According to r2SCAN meta-GGA, ZrO₂ in P2₁/m has a V/N of 12 Å³ per atom. Experiment gives ZrO2 (P21/c) a volume of 11.70 Å³/atom (diffraction). At the HSE06+D3 level, CdBaSb₂ in Imm2 shows a magnetic moment of 0.0 μ_B/atom. According to DD-r2SCANH with spin-orbit coupling, WKB₃O₈ in P1 has a calculated energy band gap of 6.4 eV. According to r2SCAN+rVV10, YLiCSe in P2₁/c has a magnetic moment of 0.0 μ_B/atom. At the Boltzmann equation in r2SCAN level, LaAcAl2O6 in P4/mmm (temperature: 300, grain: 20) shows a directionally averaged lattice thermal conductivity κ_L at room temperature from the r2SCAN phonon BTE of 11.85 W/m·K, a lattice thermal conductivity along the least conductive direction at room temperature (BTE, r2SCAN) of 11.59 W/m·K and a max/min LTC anisotropy at room temperature (DFT-r2SCAN + BTE) of 1.07. According to r2SCAN meta-GGA, Zr₃NaN₄ in Pm3̄m has a formation energy per atom of -1.6 eV per atom. According to r2SCAN+rVV10, ordered RbSb₀.₅P₀.₅ in P2₁2₁2₁ has a magnetic moment of 0.0 μ_B/atom. At the HSE06+D3 level, RbSb4F13 in I4/m shows a calculated minimum direct band gap of 6.26 eV, a density ρ of 4.58 g cm⁻³ and a decomposition energy ΔE_d (compound minus competing phases) of 74 meV per atom. At the HSE06+D3 level, Sc2Se3 in C2/m shows a formation energy per atom of -2.0 eV per atom. According to r2SCAN, from the optical spectrum, Th₃Rh₂B₂N₃ in I4/mmm has a Drude plasma frequency of 4.54 eV. At the r2SCAN meta-GGA level, UV2O8 in Cmm2 shows a formation energy per atom of -2.7 eV per atom. At the r2SCAN meta-GGA level, CdLiPS₄ in I4̄ shows a piezoelectric d coefficient for hydrostatic loading of 0.0 pC/N, a maximum shear piezoelectric coefficient of 22.8 pC/N and a maximum thickness-shear mode (TSM) coupling k² of 2.6 %. At the r2SCAN, from the optical spectrum level, SrIn in Pm-3m shows a Drude plasma frequency of 5.68 eV. At the r2SCAN, from the optical spectrum level, SrPo₆Te₂ in P4/nmm shows a Drude plasma frequency of 7.32 eV. At the r2SCAN, at 0 K, by one route level, BeNa₂I₄ in P2₁ shows a P_s of 0.5 μC/cm². According to r2SCAN meta-GGA, V₃Cd₃RbO₁₁ in P2₁/c has a hole effective mass in the heaviest direction of 44.01 m_e, an energy separation between the highest and second-highest valence bands at the VBM k-point of 0.12 eV, a smallest splitting between the lowest and next conduction bands near the conduction band minimum of 0.00 eV, a smallest energy separation to the next band among states near the valence band maximum of 0.00 eV, an abs(E_c↑ − E_c↓) of 0.00 eV and an abs(E_v↑ − E_v↓) of 0.00 eV. At the isotropic Eliashberg theory in PBEsol level, Mg₂Th in P6₃/mmc shows an isotropic Eliashberg T_c of 3.1 K. At the the Bethe-Salpeter equation (on r2SCAN's bands) level, monoclinic KClO3 in P21/m shows a BSE binding energy of the lowest singlet exciton of 3.102 eV, a first bright exciton energy above S_1 of 466 meV, a total oscillator strength of the lowest bright exciton of 0.76 per nm³, an oscillator strength of the first bright exciton along its strongest polarization direction of 2.3 per nm³ and a singlet–triplet energy gap ΔE_ST of 1061.4 meV. At the r2SCAN, of the electrons alone, at long wavelengths level, Th₂Se₅ in Pbcn shows a refractive index of 4.371 and a birefringence magnitude of 1.867. According to r2SCAN meta-GGA, CsSnIBr2 in P4/mbm has a calculated energy band gap of 0.7 eV. As measured, CsSnIBr2 (alloy, Pm-3m) has a band gap of 1.65 eV (optical absorption onset). At the r2SCAN meta-GGA level, Ag₂TcSc₂ in I4/mmm shows a ρ(300 K) of 23 μΩ·cm. According to r2SCAN, from the optical spectrum, Pt₉Ba₂B₆ in P6/mmm has a Drude plasma frequency of 4.26 eV. According to r2SCAN+rVV10, trigonal GeSb₂Te₄ has a calculated energy band gap of 0.3 eV. According to r2SCAN meta-GGA, NiZr₃Hf₃Te₂ in Amm2 has a density ρ of 9.95 g cm⁻³, a decomposition energy ΔE_d (compound minus competing phases) of 36 meV per atom, an E_coh of 5.64 eV per atom and a Fermi-level density of states of 0.45 per eV per atom.